Simulation summary

In experiments on TiSi2 (Fddd), the formation enthalpy is -170.9 kJ/mol, or -0.5904 eV/atom (powder, high-temperature calorimetry). C49 TiSi2 [Cmcm] was studied in DFT (PBEsol) (remark: doubtful: it includes the strain energy of another functional's geometry), where its formation energy equals -0.66 eV atom⁻¹.